DFT results

r2SCAN predicts that lithium peroxide in P-6 (remark: without LO-TO splitting) has a top optical phonon of 880 cm-1. When Li2O2 (P63/mmc) is measured, the highest zone-centre phonon is 788 cm⁻¹ (powder, Raman).
r2SCAN gives CaMg5Ta2O2N6 in Pm (remark: without LO-TO splitting) a top optical phonon of 792 cm-1.
HSEsol predicts that Tl2Hg4AlBr3Cl6 in P-1 (remark: without LO-TO splitting) has a top optical phonon of 525 cm-1.
r²SCAN+U gives WO3 in P63/m (remark: without LO-TO splitting) a top optical phonon of 1052 cm-1.
r2SCAN predicts that gadolinium metaborate in C2/m (remark: without LO-TO splitting) has a top optical phonon of 1512 cm-1.
r²SCANh predicts that RbHf2TaO7 in Pnma (remark: without LO-TO splitting) has a top optical phonon of 944 cm-1.
r2SCAN gives K7BaHfNb7O24 in R3m (remark: without LO-TO splitting) a top optical phonon of 890 cm-1.
r2SCAN gives InSb2Se4Cl in C2/m (remark: without LO-TO splitting) a top optical phonon of 231 cm-1.
HSEsol gives BaYTiN3 in C2/c (remark: without LO-TO splitting) a top optical phonon of 771 cm-1.
r2SCAN gives KLiLaTaO5 in P4/nmm (remark: without LO-TO splitting) a top optical phonon of 840 cm-1.
r²SCANh gives BaSrZr2SeS5 in P2_1/m (remark: without LO-TO splitting) a top optical phonon of 357 cm-1.
r²SCANh predicts that CuScS2 in Pnma (remark: without LO-TO splitting) has a top optical phonon of 403 cm-1.